First-principles data

crystal	space group	system	method	remark	calculated band gap Eg [eV]	lab value
C8H10N2	P21/c	at 6 GPa	evGW@r2SCAN	-	9.33	-
Zr27O49 (zirconium oxide)	P3m1	+0.8% biaxial strain in the (11-20) plane	r2SCAN+SOC	-	0.21	-
tin monoselenide (SnSe)	R-3m	-	HISS	-	0.33	SnSe (Pnma): band gap 0.9 eV (indirect)
barium manganite (BaMnO3)	P-3m1	-	HSE06	not the ground state	1.31	-
Sc2Au2Ag3	C2/m	-	r2SCAN	-	0.00	-
Br3 C1 F3 Si1	C2/m	on the lattice of CCl3F3Si	HSE06+D3	-	5.85	-
Ti2Cu3	I4/mmm	+0.5% biaxial strain in the (001) plane	r2SCAN	-	0.00	-
Ge2 O4 Sn1	Pmc21	-	HSE06	-	2.31	-
lutetium niobate (LuNbO4)	I41/a	on the lattice of LuBiO4	HSE06	-	5.42	-
AlGeP	P3m1	-	rSCAN	-	0.97	-
C18H16S2	P21/c	at 3 GPa	HSEsol	-	3.15	-
intermetallic CrFeIr2	Pmmm	+3% biaxial strain in the (001) plane	HSE06	-	0.00	-
intermetallic Ti5CrMn6	Immm	at 5 GPa	mBEEF	-	0.00	-
Br2 Cl4 Cs2 Hf1	C2/m	-	HSE06	-	5.04	-
rock-salt barium sulphide	-	+2.4% biaxial strain in the (111) plane	HSE06	-	3.07	unstrained BaS (Fm-3m): band gap 3.78 eV
Au9In4	P-43m	-	HSE06	-	0.00	-
Hg3Be2S5	R3m	-	HSE06	-	1.13	-
tricobalt nitride (Co3N)	P6322	+0.8% biaxial strain in the (10-10) plane	HSEsol	-	0.00	-
calcium metaniobate (CaNb2O6)	P4/mmm	-	LDA	-	1.30	-
Ag2InF5 (silver indium fluoride)	Cmcm	+1% biaxial strain in the (010) plane	PBE0	-	3.70	-
2H-tungsten telluride	-	+0.75% uniaxial strain along [11-20]	MN12-SX	-	1.30	WTe2 (1T', 6-layer polytype): band gap 0.06 eV (quantum spin Hall monolayer on bilayer graphene/6H-SiC, ARPES)
MgZn2O3 (magnesium zinc oxide)	P-3m1	+1.6% biaxial strain in the (0001) plane, other dimensions held	HSE06	-	3.16	MgZn2O3 (alloy, P63mc): band gap 3.99 eV (film, optical transmission)
C7H5Br2NO2	P-1	at 1 GPa	rVV10	-	2.52	-
TiRhCu2	I4/mmm	+3% uniaxial strain along [100]	HSE06	-	0.00	-
L10 AuCu	P4/mmm	-	r2SCAN	-	0.00	-
C14H8Hg2I4S6	P-1	+1.5% biaxial strain in the (001) plane	r2SCAN	-	2.10	-
Mo2 Nb1 S3 Se3	P3m1	-1% uniaxial strain along [1-100]	HSE06+D3(BJ)	-	0.00	-
intermetallic NiSn	C2/m	-	HISS	-	0.00	-
intermetallic YMn2Co2	I4/mmm	+1% biaxial strain in the (110) plane, other dimensions held	PBEsol	doubtful	0.00	-
Co2 Ge1 Si1	P21	-	HISS	-	0.00	-
intermetallic Ca3LaRh4Sn8	Cm	-	HISS	-	0.00	-
intermetallic MnCo3	P63/mmc	on the lattice of WCo3	HISS	-	0.00	-